Q: What does r2SCAN give for Ta3W5 intermetallic in Im-3m?
A: The atomic volume is 16.5 Å^3/atom.

Q: What does r2SCANh give for zinc-blende indium nitride?
A: The atomic volume is 15.5 Å^3/atom.
In experiments on InN (P63mc), the volume is 15.39 Å³/atom (diffraction).

Q: What does r2SCAN+rVV10 give for CaGeN2 in I-42d?
A: The atomic volume is 13.0 Å^3/atom.

Task: estimate the r2SCAN+rVV10 result for Gd2NBr2 in P-3m1.
Answer: atomic volume 23.0 Å^3/atom

Q: What does r2SCAN+rVV10 give for Sc6SbS5 in C2/m?
A: The atomic volume is 18.8 Å^3/atom.

Q: What does r2SCAN give for YAuPb in F-43m?
A: The atomic volume is 26.2 Å^3/atom.
When YAuPb (F-43m) is measured, the volume is 25.39 Å³/atom (diffraction).

Task: estimate the r2SCAN+rVV10 result for 4M-yttrium fluoroselenide.
Answer: atomic volume 21.2 Å^3/atom
As measured, it has a volume of 21.41 Å³/atom (diffraction).

Task: estimate the r2SCAN result for the magnesium iridium germanide Mg4Ir7Ge6 in Im-3m.
Answer: atomic volume 15.6 Å^3/atom